Simulation summary

vdW-DF3-opt2 predicts that Ag4Mg5Tl (P4/mmm) (+4.5% biaxial strain in the (001) plane) has a density of states within about 0.2 eV of the Fermi level of 0.321 states/eV per atom.

N12 gives C14H18Br2At2N2 (P-1) (at 1.5 GPa) a calculated smallest direct gap of 2.188 eV.

LAK predicts that trigonal CrTiSiC<sub>3</sub> (P3m1, trigonal) has an energy of formation of 0.06 eV/atom.

HSE06 predicts that orthorhombic Ru<sub>6</sub>Ga<sub>5</sub>P (Immm, orthorhombic) has a density of states within about 0.4 eV of the Fermi level of 0.393 states/eV per atom.

SG4 predicts that trigonal Sn<sub>2</sub>Ta<sub>2</sub>S<sub>5</sub>Se<sub>3</sub> (P3m1, trigonal) (at 3 GPa) has a calculated band gap of 0.00 eV.

AM05 predicts that orthorhombic KTaO<sub>3</sub> (KTO) (Cmmm, orthorhombic) has a hole mass (harmonic mean over directions) of 2.027 m_e.

MS1 predicts that Au3Mg (I4/mmm) has a volume of 16.7 Å³/atom. In experiments on Au3Mg (Cmcm), the volume is 16.92 Å³/atom (diffraction).

SevenNet-0 (machine-learned potential) predicts that NaSc₂SbO₆ (R3, No. 146) (using the NaSc₂BiO₆ cell parameters) has an elastic constant C44 of 42.40 GPa, a Poisson's ratio (Hill average) of 0.276, a longitudinal speed of sound in a polycrystal of 6.254 km/s, a transverse speed of sound in a polycrystal of 3.477 km/s and an elastic Debye temperature of 488.3 K.

G0W0+BSE predicts that tetragonal Sr<sub>2</sub>HfTiO<sub>6</sub> (I4/m, tetragonal) has a binding energy of the lowest direct exciton of 0.529 eV and a refractive index at 589 nm with excitons of 2.200.

LDA gives tetragonal Hf<sub>5</sub>Mn<sub>4</sub>Cu (P4/mmm, tetragonal) a volume of 14.9 Å³/atom.

r²SCAN+D3(BJ) gives C2N2Te (Cmce) (at 4.5 GPa) a hole mass (harmonic mean over directions) of 0.932 m_e.

optB88-vdW predicts that cubic MgTaCu<sub>4</sub> (F-43m, cubic) (+0.75% biaxial strain in the (001) plane) has a calculated band gap of 0.00 eV.

rev-vdW-DF2 predicts that Hg2Sn2TeSSe2 (Cm) has an energy of formation of -0.21 eV/atom.

HSE06 predicts that rhombohedral AuVF<sub>6</sub> (R-3, rhombohedral) (+3% uniaxial strain along [0001]) has a calculated smallest direct gap of 2.031 eV, an energy relative to the unstrained cell of 0.093 meV/atom and a uniaxial stress, positive in tension of 0.197 GPa.

HSE06 gives orthorhombic SrCuMn<sub>2</sub>F<sub>8</sub> (Cmmm, orthorhombic) (remark: doubtful) a calculated band gap of 2.60 eV.

r²SCAN+D3(BJ) predicts that rhombohedral Bi<sub>2</sub>SbGaTe<sub>6</sub> (R3m, rhombohedral) has a lattice constant a of 4.267 Å, a lattice constant c of 61.56 Å, a density of 7.058 g/cm³ and a mean distance to the nearest neighbour of 2.998 Å.

PBEsol predicts that tetragonal MgAu<sub>5</sub>P (P4/mmm, tetragonal) has a volume of 17.3 Å³/atom.

PBEsol gives rhombohedral MgCrCl<sub>6</sub> (R-3, rhombohedral) a volume of 20.7 Å³/atom.

rVV10 predicts that triclinic C<sub>9</sub>H<sub>5</sub>N (P-1, triclinic) (remark: doubtful) has a hole mass (harmonic mean over directions) of 2.939 m_e.

rev-vdW-DF2 predicts that N (C2/m) (at 0.5 GPa) (remark: doubtful) has a hole mass (harmonic mean over directions) of 5.083 m_e.

PBEsol gives BaPd3Ni2 (P6/mmm) (remark: without LO-TO splitting) a top optical phonon of 265 cm-1.

revPBE0 predicts that cubic Ne (neon) (Im-3m, cubic) (+2% biaxial strain in the (001) plane) has a calculated smallest direct gap of 15.78 eV. Experimentally, unstrained Ne (Fm-3m) has an optical gap of 17.36 eV (n=1 exciton in VUV absorption).

LDA predicts that hexagonal Hf<sub>6</sub>CdBi<sub>2</sub> (P-62m, hexagonal) has a density of states within about 0.2 eV of the Fermi level of 0.559 states/eV per atom.

PBEsol gives monoclinic VAg (P2<sub>1</sub>/m, monoclinic) a density of 8.825 g/cm³, a mean distance to the nearest neighbour of 2.568 Å, a lattice constant a of 2.678 Å, a lattice constant b of 2.693 Å, a lattice constant c of 8.296 Å and a β of the conventional cell of 92.80 °.